We ran PET-OMAD-S (machine-learned potential) on tetragonal La3 S1 Te2 (space group I4/mmm) and found that its V/N is 30 Å^3/atom.

When orthorhombic Ge1 O4 Si1 (space group F222) is calculated with DFT-r2SCAN, the V/N is 10 Å^3/atom.

When orthorhombic Si7 Sn1 (space group Cmm2) is calculated with PET-MAD-S 1.6 (machine-learned potential), the V/N is 23 Å^3/atom.

We ran Stillinger-Weber (force field) on cubic Hg4 S3 Se1 (space group P-43m) and found that its V/N is 26 Å^3/atom.

When monoclinic Ge4 S1 Se3 (space group Pm) is calculated with rVV10, the V/N is 24 Å^3/atom.

When monoclinic Hf1 O8 Ti2 Zr1 (space group P2) is calculated with MACE-MPA-0 (machine-learned potential), the V/N is 13 Å^3/atom.

Experimentally, AgBiS2 (P-3m1) has a volume of 22.79 Å³/atom (diffraction). We ran PET-OMat-S (machine-learned potential) on rhombohedral silver bismuth disulfide (AgBiS2) (space group R-3m) and found that its V/N is 23 Å^3/atom.

We ran DFT-PBEsol on monoclinic Al2 Cu3 (space group C2/m) and found that its V/N is 13 Å^3/atom.

We ran PET-OMat-S (machine-learned potential) on Ag2NiSn (space group P4/nmm) and found that its V/N is 17 Å^3/atom.

We ran PET-OMat-S (machine-learned potential) on monoclinic As2 Ga1 In4 Sb3 (space group Cm) and found that its V/N is 32 Å^3/atom.

We ran PET-OMat-S+D3(BJ) (machine-learned potential) on rhombohedral Hf1 Se6 Zr2 (space group R-3) and found that its V/N is 24 Å^3/atom.

When monoclinic Hf3 S2 Se3 Te3 Zr1 (space group Cm) is calculated with PBE+D3(BJ), the V/N is 26 Å^3/atom.

As measured, Al1 Cu1 (C2/m) has a volume of 14.03 Å³/atom (diffraction). We ran PET-OMat-S (machine-learned potential) on hexagonal Al1 Cu1 (space group P-6m2) and found that its V/N is 14 Å^3/atom.

We ran MACE-MPA-0 (machine-learned potential) on hexagonal Mo1 N2 Ti1 (space group P-6m2) and found that its V/N is 10 Å^3/atom.

We ran bond-order (force field) on orthorhombic Cd2 Te3 Zn1 (space group Imm2) and found that its V/N is 32 Å^3/atom.

Measurements on ZrCl4 (P2/c) find a volume of 27.82 Å³/atom (diffraction). We ran optB88-vdW on monoclinic zirconium(IV) chloride (ZrCl4) (space group P2/c) and found that its V/N is 27 Å^3/atom.